Computed values

According to r2SCAN+rVV10, orthorhombic Y4SiC2 (space group #63) has a volume of 20.3 Å³ per atom. At the r²SCAN level, tetragonal Zn3Pt4Mn (space group #139) shows a volume of 14.3 Å³ per atom. At the r²SCAN level, orthorhombic BeZr3P2 (space group #62) shows a volume of 16.1 Å³ per atom. At the HSEsol level, tetragonal Al16CdPb7Te32 (space group #97) shows a volume of 30.8 Å³ per atom. At the r2SCAN+rVV10 level, rhombohedral InHoS2 (space group #166) shows a volume of 24.9 Å³ per atom. At the r²SCAN level, orthorhombic RuNbB3 (space group #63) shows a volume of 9.4 Å³ per atom. According to r2SCAN+rVV10, monoclinic ZrK16Si7Se8S16 (space group #8) has a volume of 28.3 Å³ per atom. At the HSE06 level, tetragonal Zr8CrGe7O32 (space group #82) shows a volume of 10.4 Å³ per atom. At the r²SCAN level, Cu2GeTeS2 (space group Cmc21) shows a volume of 20.8 Å³ per atom. According to HSE06, BaCd15O16 (space group Im-3m) has a volume of 13.5 Å³ per atom. At the PBEsol level, orthorhombic Ti2CrLiN4 (space group #74) shows a volume of 8.8 Å³ per atom. At the r²SCAN level, hexagonal Ag2Mg3Ca (space group #191) shows a volume of 22.9 Å³ per atom. At the r²SCAN level, allabogdanite (Fe2P) (space group Pnma) shows a volume of 11.1 Å³ per atom. When Fe2P (P-62m) is measured, the volume is 11.42 Å³/atom (85 K, diffraction). At the r²SCAN level, rhombohedral Ca2NF (space group #166) shows a volume of 15.3 Å³ per atom. At the r2SCAN+rVV10 level, tetragonal Zr3GeO8 (space group #121) shows a volume of 10.9 Å³ per atom. Experiment gives it a volume of 10.91 Å³/atom (diffraction). According to r²SCAN, Mg13In3 (space group Amm2) has a volume of 22.7 Å³ per atom.